Experiment gives PbSnO3 (Fd-3m) a band gap of 2.8 eV (powder, UV-vis diffuse reflectance). PBE+U predicts that cubic perovskite PbSnO3 in Pm-3m has a calculated electronic band gap of 1.00 eV. DFT-PBEsol predicts that Sc3InAl2N6 in P3m1 (at 4 GPa) has a calculated electronic band gap of 0.49 eV. r2SCAN+rVV10 predicts that PtNi3Al4 in #123 has a calculated electronic band gap of 0.00 eV. PW91 predicts that Pt2InAs in #31 has a calculated electronic band gap of 0.00 eV. DFT-PBE predicts that PtSSe in #2 (P-1 order with 54% unlike pairs) has a calculated electronic band gap of 0.00 eV. Experiment gives unstrained LaRu4P12 (filled skutterudite, Im-3) a band gap of 0 eV (a metal, no gap). DFT-r2SCAN predicts that LaRu4P12 in Im-3 (-0.5% uniaxial strain along [001]) has a calculated electronic band gap of 0.00 eV. DFT-HSE06 predicts that SnCSe4 in #12 has a calculated electronic band gap of 0.00 eV. PW91 gives alpha-CdSO4 a calculated electronic band gap of 3.40 eV. In experiments on unstrained Bi2Te3 (R-3m), the band gap is 0.15 eV (300 K). HSE06@PBE gives Bi2Te3 in #166 (+1.6% biaxial strain in the (0001) plane, other dimensions held) a calculated electronic band gap of 0.50 eV. DFT-PBE gives ScSn3Si4 in Pm-3m (-0.75% biaxial strain in the (001) plane) a calculated electronic band gap of 0.00 eV. RPBE gives cubic perovskite SrCoO3 in Pm-3m (+1% biaxial strain in the (001) plane, other dimensions held) a calculated electronic band gap of 0.00 eV. Experiment gives Si (Fd-3m) a band gap of 1.12 eV (diamond structure). SCAN predicts that diamond cubic Si has a calculated electronic band gap of 0.83 eV.